{"formula": "argutite (GeO2)", "expt.": "band gap 4.68 eV (rutile)", "xc": "GW (G0W0@PBE)", "theoretical smallest direct gap [eV]": 3.063}
{"formula": "Ga3NPAs", "sg": "P3m1", "xc": "DFT (LDA)", "density of states within about 0.2 eV of the Fermi level [states/eV per atom]": 0.083}
{"formula": "ScLaB2Te6", "sg": "#148", "xc": "DFT-PBEsol", "hole mass (harmonic mean over directions) [m_e]": 0.346}
{"formula": "Ni4PdPtFe2", "sg": "#38", "xc": "EAM (force field)", "shear modulus (Hill average) [GPa]": 52.06, "Young's modulus (Hill average) [GPa]": 141.6, "Poisson's ratio (Hill average)": 0.360, "longitudinal speed of sound in a polycrystal [km/s]": 4.589, "transverse speed of sound in a polycrystal [km/s]": 2.147, "elastic Debye temperature [K]": 315.1}
{"formula": "face-centered cubic Sc", "expt.": "Sc (P63/mmc): longitudinal speed of sound 5.57 km/s, transverse speed of sound 3.07 km/s (polycrystal, transducer transit time), Debye temperature 360 K (compiled low-temperature limit)", "xc": "PET-OMat-S (machine-learned potential)", "longitudinal speed of sound in a polycrystal [km/s]": 5.023, "transverse speed of sound in a polycrystal [km/s]": 2.600, "elastic Debye temperature [K]": 297.7}
{"formula": "EuMn6Ga2Sn4", "sg": "P6/mmm", "xc": "PBE+U", "volume [Å³ per atom]": 17}
{"formula": "CuPt-ordered Ga2PAs", "sg": "#160", "xc": "PET-OMat-S (machine-learned potential)", "bulk modulus [GPa]": 66}
{"formula": "chalcopyrite GaAgSe2", "case": "-2.4% biaxial strain in the (001) plane", "expt.": "unstrained GaAgSe2 (I-42d): volume 24.26 Å³/atom (diffraction)", "xc": "DFT-PBE", "volume [Å³ per atom]": 25}
{"formula": "Zn5Mg3Y2", "sg": "#38", "xc": "PET-MAD-S 1.6 (machine-learned potential)", "energy of formation [eV per atom]": -0.2}
{"formula": "Ti2PbSrO6", "sg": "#123", "case": "+1% biaxial strain in the (001) plane, other dimensions held", "xc": "DFT-r2SCAN", "energy relative to the unstrained cell [meV/atom]": 2.946, "mean in-plane stress, positive in tension [GPa]": 4.269}
{"formula": "AgNiCo2", "sg": "#156", "case": "+1% uniaxial strain along [0001]", "xc": "DFT-PBEsol", "mean transverse strain [%]": -0.210}
{"formula": "Al2Ga2BP5", "sg": "#160", "case": "-1.5% uniaxial strain along [11-20]", "xc": "DFT-r2SCAN", "mean electron mass [electron masses]": 0.22}